Sr3PbTi2O9 in #164 by MS-PBEl → electron effective mass m* 0.53 mₑ
Au3VS3Te in #160 by DFT (LDA) → hole effective mass (harmonic mean over directions) 0.490 mₑ
Al3GaPAs3 in Cm by PET-OMAD-S (machine-learned potential) → formation energy per atom -0.43 eV per atom
PbBeZn2S4 in #156 by DFT-PBEsol (remark: doubtful: the gap is so narrow that the bands may be inverted) → electron effective mass m* 1.12 mₑ
TiSn2S4Se2 in C2/m by r2SCAN+rVV10 → calculated density 4.566 g/cc, avg. NN distance r_NN 2.537 angstrom, lattice constant a 19.01 angstrom, b lattice parameter 3.635 angstrom, lattice parameter c 6.018 angstrom, interaxial angle β in the conventional cell 91.49 degrees
Ag7Al in #69, under +3% shear between [010] and [100] by DFT-r2SCAN → avg. NN distance r_NN 2.826 angstrom, shortest center-to-vertex distance in the Al coordination polyhedron 2.811 angstrom, longest Al–neighbour distance in the first coordination sphere 2.909 angstrom
CuAu-type In0.5Ga0.5P, +2.4% isotropic strain within the (001) plane by GW (G0W0 from PBEsol) → theoretical direct band gap 1.398 eV; vs experiment: unstrained In0.5Ga0.5P (alloy, F-43m): band gap 1.9 eV (295 K)
CoPtNi6Si8 in #6 by DFT-PBEsol → formation energy per atom -0.62 eV per atom